DFT results

At the r2SCAN level, rhombohedral Sn₆NO in R3̄ shows a V/N of 22 Å³/atom.
According to PET-MAD-S 1.6+D3(BJ) (machine-learned potential), tetragonal Ga₅Al₂Sb₇ in I4̄m2 (-2.4% uniaxial strain along [001]) has a V/N of 28 Å³/atom.
At the r2SCAN level, CuAlTe2 in Pmm2 shows a V/N of 27 Å³/atom.
At the PET-OMat-S (machine-learned potential) level, orthorhombic Co₂IrNi₂Al₅ in Amm2 shows a V/N of 12 Å³/atom.
According to PET-OMAD-S (machine-learned potential), orthorhombic Cu₂CdSnSe₄ in Fmm2 has a V/N of 24 Å³/atom. Experiment gives Cu2CdSnSe4 (I-42m) a volume of 24.26 Å³/atom (diffraction).
At the rVV10 level, monoclinic C₁₀H₆Ga₂F₄N₄ in C2/m (+3% uniaxial strain along [001]) shows a V/N of 12 Å³/atom.
At the PBEsol level, SrK6F8 in R-3 shows a V/N of 19 Å³/atom.
According to WC, cubic antiperovskite Ca₃GeO (+3% biaxial strain in the (001) plane) has a V/N of 21 Å³/atom. In experiments on unstrained Ca3GeO (Pm-3m), the volume is 21.14 Å³/atom (diffraction).
At the r2SCAN level, tetragonal AgCu₅P in P4/mmm shows a V/N of 13 Å³/atom.
At the HSE06+D3 level, cubic Kr in Fm3̄m shows a V/N of 55 Å³/atom.
According to r2SCAN, tetragonal MoFeIr₂ in P4/mmm (+1.2% uniaxial strain along [001]) has a V/N of 14 Å³/atom.
At the PBEsol level, tetragonal Cu₂CrGeSe₄ in I4̄2m (+1.5% biaxial strain in the (001) plane) shows a V/N of 22 Å³/atom.